First-principles data

Ba₃Sb₂O₈ (R3̄m) (using the Ba₃As₂O₈ cell parameters) was studied in DFT-r2SCAN, where its lowest zone-centre optic mode frequency (negative when imaginary) equals -41.68 cm⁻¹, its relative permittivity εr (electronic contribution, averaged over directions) equals 3.667, its polarization-averaged long-wavelength refractive index equals 1.915 and its birefringence (ne − no) equals 0.054.

Within DFT-r2SCAN, BiSbIn₂O₆ (Pmn2₁) is found to have a mean atomic volume of 13.6 Å^3/atom.

Within DFT-r2SCAN, InAl₃N₃Sb (P3m1) is found to have a heat of formation of -0.57 eV atom⁻¹.

ordered PbHf₀.₅Zr₀.₅O₃ (P1) (under 6 GPa pressure) was studied in DFT-PBEsol, where its calculated energy band gap equals 2.30 eV.

Within BLYP, NiSn (P6₃/mmc) is found to have a density of states N(E) averaged over approximately EF ± 0.2 eV of 0.598 states/eV per atom and a Fermi velocity averaged over the Fermi surface of 6.349 10⁵ m/s.

Within DFT-r2SCAN, Li₃Cl₂At (Imm2) is found to have a lowest zone-centre optic mode frequency (negative when imaginary) of 60.22 cm⁻¹, a relative permittivity εr (electronic contribution, averaged over directions) of 2.904 and a polarization-averaged long-wavelength refractive index of 1.704.

FeAl (Pm3̄m) was studied in DFT-r2SCAN, where its mean atomic volume equals 11.6 Å^3/atom. Experimentally, it has a volume of 12.32 Å³/atom (diffraction).

Within PET-MAD-S 1.6 (machine-learned potential), YAg₂Ga₂ (I4/mmm) is found to have a G_VRH of 26.24 GPa, a Hill Young's modulus EH of 71.80 GPa, an elastic stiffness coefficient c11 of 102.3 GPa, an elastic stiffness coefficient c12 of 87.71 GPa, an elastic stiffness coefficient c13 of 77.06 GPa and an elastic stiffness coefficient c33 of 130.3 GPa.

Within BEEF-vdW, SnMoS₃Te (P3m1) (remark: doubtful) is found to have a density of states N(E) averaged over approximately EF ± 0.2 eV of 0.343 states/eV per atom.

Within rVV10, ZrV2S4Se2 (P-3m1) (-1.5% biaxial strain in the (0001) plane) (remark: without LO-TO splitting) is found to have a maximum zone-center phonon frequency (no LO-TO splitting) of 371 cm⁻¹.

ordered Mg₀.₅Cd₀.₅Se (R3m) (-2.4% [0001] uniaxial strain) was studied in DFT-HSE06, where its cell length a equals 4.309 Å, its unit-cell edge length c equals 20.41 Å, its theoretical density equals 4.475 g/cm^3, its average nearest-neighbor distance ⟨dNN⟩ equals 2.583 Å, its d_min(Cd–first shell) equals 2.641 Å and its largest Cd–ligand distance in the first coordination shell equals 2.644 Å.

ordered MgSn₀.₅Si₀.₅N₂ (I4̄2m) was studied in HSE06+BSE, where its refractive index at 589 nm including excitonic effects equals 2.333.

Within GAM, Mg₂ScAg₃ (P4/mmm) is found to have a mean atomic volume of 20.1 Å^3/atom.

Al2S2Se (I41md) was studied in TASK, where its harmonic average of the effective mass of holes over crystal directions equals 2.255 mₑ.

Within DFT-r2SCAN, Nb₅Zn (Cmmm) is found to have a density of states N(E) averaged over approximately EF ± 0.2 eV of 0.990 states/eV per atom.

TiRhZn (P4mm) was studied in DFT-PBEsol, where its mean atomic volume equals 14.3 Å^3/atom.

Cs4Au2PSb (Amm2) was studied in DFT-r2SCAN, where its calculated energy band gap equals 1.19 eV.

CaAgIn2 (R3m) was studied in DFT-PBEsol, where its mean atomic volume equals 25.5 Å^3/atom.

Within DFT-r2SCAN, YScB₄ (P6/mmm) is found to have a heat of formation of -0.77 eV atom⁻¹.

Within DFT-PBEsol, InAl3P2As2 (P-4m2) is found to have a mean atomic volume of 22.8 Å^3/atom.

LaLiOSe (P4/nmm) was studied in SevenNet-l3i5 (machine-learned potential), where its elastic stiffness coefficient c44 equals 25.19 GPa, its Hill-averaged Poisson ratio equals 0.275, its isotropic aggregate VP equals 4.280 km s⁻¹, its vt (polycrystal) equals 2.385 km s⁻¹ and its elastic-constant Debye temperature TD equals 295.1 K.

Na₂SrS₂ (P3̄m1) was studied in DFT-r2SCAN (remark: doubtful), where its harmonic average of the effective mass of holes over crystal directions equals 0.953 mₑ.

Within DFT-HSE06, La₄O₂Te₃S (Cm) is found to have a calculated energy band gap of 1.21 eV.

AlNbO4 (Pnc2) was studied in vdW-DF-C09 (remark: doubtful: it includes the strain energy of another functional's geometry), where its heat of formation equals -3.07 eV atom⁻¹.